1. cubic Cs2ZrI6 (111), 13.3 Å thick layer: GGA-PBEsol calculated direct gap E_g,dir 1.844 eV
2. columbite TiO2 (100), 4.6 Å thick layer: LDA calculated direct gap E_g,dir 3.111 eV; vs experiment: bulk TiO2 (anatase, I41/amd): smallest direct gap 3.5 eV
3. laurionite-type HPbOBr (100), 10.9 Å thick layer: r²SCAN calculated direct gap E_g,dir 3.449 eV
4. Pb2O3 (010) (P2_1/c, no. 14), 5.8 Å thick layer: HSE06@PBE calculated direct gap E_g,dir 2.200 eV
5. GaAlSb2 (010) (Cm, no. 8), 6.6 Å thick layer: GGA-PBE (remark: doubtful: the gap is so narrow that the bands may be crossed or inverted) calculated direct gap E_g,dir 0.352 eV
6. GaP, (110) surface slab, about 8 Å thick, with nitrogen in place of the outermost phosphorus: HSE calculated direct gap E_g,dir 0.762 eV
7. GaBN2 (11-20) (P3m1, no. 156), 5.7 Å thick layer: LDA calculated direct gap E_g,dir 1.900 eV
8. ZnGeBr6 (R3, no. 146), two-dimensional crystal, 5-layer stack: HSE06@PBE calculated direct gap E_g,dir 2.337 eV
9. B1 LaAs (001), 12.4 Å thick layer: r²SCAN (remark: doubtful: the gap is so narrow that the bands may be crossed or inverted) calculated direct gap E_g,dir 0.110 eV
10. Sn2SeTe (11-20) (R-3m, no. 166), 8.8 Å thick layer: GGA-PBE calculated direct gap E_g,dir 0.768 eV
11. Mg4ZnO5 (Immm): GGA-PBEsol calculated direct gap E_g,dir 3.504 eV
12. GeSb2Se2Te2 (R3m, no. 160): HSE calculated direct gap E_g,dir 0.652 eV
13. lautite (CuAsS) (Pnma, no. 62), (100) surface plane, 11.3 Å thick layer: GGA-PBE calculated direct gap E_g,dir 0.269 eV
14. Ge2BiSb3Te8 (Pm, no. 6): LDA calculated direct gap E_g,dir 0.301 eV
15. FeTeSe (Pmn2_1, no. 31): HSEsol calculated direct gap E_g,dir 1.454 eV
16. Ga2AlAs3 (100) (Imm2, no. 44), 8.0 Å thick layer: GGA-PBE calculated direct gap E_g,dir 1.301 eV
17. GeSiO4 (I41md), (110) surface, 4.3 Å film: GGA-PBEsol calculated direct gap E_g,dir 3.185 eV
18. β-Si3N4 (0001), 5.9 Å thick layer: PBE0@PBE calculated direct gap E_g,dir 4.312 eV; vs experiment: bulk Si3N4 (cubic spinel, Fd-3m): band gap 4.8 eV (powder, soft X-ray absorption and emission spectroscopy)
19. Ge3Si (P63mc), (10-10) surface, 3.4 Å film, hydrogen-capped: HSE06@PBE calculated direct gap E_g,dir 2.416 eV
20. anti-Ruddlesden–Popper Ca4Bi2O: GGA-PBEsol calculated direct gap E_g,dir 1.033 eV
21. Hf2S2SeTe (Pm, no. 6): r²SCAN calculated direct gap E_g,dir 0.403 eV
22. CsInTe3 (P2_1/c, no. 14): LDA calculated direct gap E_g,dir 0.949 eV
23. Sb4S3Te3 (010) (C2/m, no. 12), 8.2 Å thick layer: GGA-PBE calculated direct gap E_g,dir 1.368 eV
24. alpha-GeSe (Pnma): HSE06@PBE calculated direct gap E_g,dir 1.322 eV; vs experiment: smallest direct gap 1.21 eV (orthorhombic layered, 300 K, photoreflectance)
25. InBr3 (C2/m, no. 12), two-dimensional crystal, 1 monolayer: LDA calculated direct gap E_g,dir 2.816 eV
26. BaS2 (010) (C2/c, no. 15), 4.8 Å thick layer: PBE+D4 calculated direct gap E_g,dir 1.941 eV
27. MgCdTe2 (11-20) (P3m1, no. 156), 4.6 Å thick layer: LDA calculated direct gap E_g,dir 2.694 eV
28. delafossite CuRhO2 (R-3m, no. 166): HSEsol calculated direct gap E_g,dir 2.940 eV
29. cubic BAs: HSE06@PBE calculated direct gap E_g,dir 4.098 eV; vs experiment: smallest direct gap 4.12 eV (zinc blende, 300 K, spectroscopic ellipsometry)
30. In2GaP2As (010) (Imm2, no. 44), 12.3 Å thick layer: GGA-PBEsol calculated direct gap E_g,dir 0.897 eV
31. HfTiO4 (100) (C2/m, no. 12), 15.0 Å thick layer: GGA-PBE calculated direct gap E_g,dir 2.142 eV
32. rock-salt BaTe (Fm-3m, no. 225): GGA-PBE calculated direct gap E_g,dir 2.575 eV